First-principles data

r²SCAN run on Y3Cu2Al9 in Immm, (121) surface plane finished: work function φ = 4.13 eV
r2SCAN+rVV10, with faces that a learned potential relaxed and DFT didn't run on Cu15Sn16I in R-3m finished: energy of formation of a 5 nm nanocrystal based on surface slabs optimised with an ML potential instead of DFT = 0.114 eV atom⁻¹
HSE run on CuNb3F18 in R-3 finished: computed band gap with SOC = 3.68 eV
the study of doping limits (r2SCAN, against HSE06's band edges) run on Ca2AgO2Cl in R-3m finished: p-type doping limit above the VBM = 0.24 eV, upper limit of the Fermi level under n-type doping, measured down from the CBM = 2.09 eV
r2SCAN+rVV10 run on CuPN2 in I-42d finished: shear modulus = 108 GPa, Young's modulus = 280 GPa
r²SCAN run on PdAlF5 in C2/c, (100) surface finished: surface energy per unit area = 0.60 J/m2
HSE run on In2Si5N8 in Pmn21 finished: computed VBM–CBM gap = 0.46 eV
r²SCAN run on BiOsSe in P2_1/c finished: magnetic moment = 0.00 Bohr magnetons per atom
r2SCAN+rVV10 run on BiSn2Te4 in R-3m finished: bulk modulus B = 34 GPa
SCAN run on Sn2Nb2O7 in Cc finished: V/N = 14.0 Å³ per atom
HSE run on Al8CO4N4 in P1 finished: computed VBM–CBM gap = 4.72 eV
PBEsol ΔSCF, scaled to measurement run on Li4Ca3Si2N6 in C2/c finished: estimated energy of the first Ce³⁺ 4f–5d absorption band = 1.72 eV
r²SCAN run on Ba4Lu6O13 in Iba2 finished: magnetic moment = 0.00 Bohr magnetons per atom
r2SCAN+rVV10 run on GdBi17Te17Se18S in P1, (11-1) surface plane finished: surface energy per unit area = 0.40 J/m2
r²SCAN run on antiferroelectric orthorhombic sodium niobate in Pbcm, element: Na finished: E_bind (least tightly bound Na atom) = 4.87 eV, deinsertion voltage for the most easily removed sodium atom = 4.87 V, partial atomic volume of the most easily extracted sodium atom = -0.5 Å3, M_tot(cell with one Na atom removed) − M_tot(pristine cell) = 1 μ_B, V_onset for Na extraction = 4.87 V
r2SCAN+rVV10 run on LiCuCdSiSe4 in I-4 finished: V/N = 22.7 Å³ per atom
r²SCAN run on LaI in P-6m2 finished: formation enthalpy = -1.22 eV atom⁻¹
r2SCAN+rVV10 run on π-tin monosulfide in P2_13 finished: shear modulus = 17 GPa, Young's modulus = 42 GPa [observed: SnS (Pnma): shear modulus 23.11 GPa (polycrystal, 97% dense, ultrasonic speeds), Young's modulus 39.6 GPa (ultrasonic pulse echo)]
r²SCAN run on VO in Fm-3m finished: V/N = 9.9 Å³ per atom [observed: volume 8.57 Å³/atom (diffraction)]
r²SCAN run on NbCoCuIn in F-43m finished: magnetic moment = 0.00 Bohr magnetons per atom
r²SCAN run on NbMnCo in Imma, (101) surface plane finished: surface energy per unit area = 2.63 J/m2
r²SCAN run on Hg4BeSe5 in I-4, (132) surface finished: surface energy per unit area = 0.23 J/m2
r2SCAN+rVV10 run on Os3Ge3As4 in Im-3m finished: formation enthalpy = -0.04 eV atom⁻¹
r²SCAN run on Zn3BN3 in P6_3/m finished: formation energy ΔE_cp relative to the most competing phases = 46 meV per atom